First-principles data

Q: What does TASK give for Be2SSe (space group I-42d) (at 16 GPa)?
A: The computed minimum direct band gap is 3.589 eV.

Q: What does HSE06 give for ordered Zn0.5Hg0.5Se0.25Te0.75 (space group P3m1, #156)?
A: The E_form is -0.4 eV per atom.

Q: What does PBEsol give for Zn3STe2 (space group P6_3mc, #186)?
A: The bulk modulus K is 56 GPa.

Q: What does PBEsol give for Fe5MoGe2 (space group P-4m2)?
A: The bulk modulus K is 204 GPa.

Q: What does PBEsol give for AuPd2In (space group P4/mmm)?
A: The intrinsic resistivity at 300 K is 9 μΩ-cm.

Task: estimate the PBEsol result for Sc4Sb2AsTe (space group Cmmm).
Answer: D(E) averaged from about 0.2 eV below to about 0.2 eV above EF 0.346 states/eV per atom, Hill shear modulus 44.60 GPa, Young's modulus (Voigt–Reuss–Hill average) 112.0 GPa, νH 0.255, longitudinal sound velocity vl (polycrystalline) 4.931 km/s and vt (polycrystal) 2.827 km/s

Q: What does HSE06+D3(BJ) give for I2Br (space group P1)?
A: The average volume per atom is 39 Å3/atom.

Experimentally, Be3N2 (Ia-3) has a band gap of 3.8 eV (film, ellipsometry).
Q: What does AK13 give for Be3N2 (space group P63/mmc)?
A: The computed E_gap is 4.6 eV.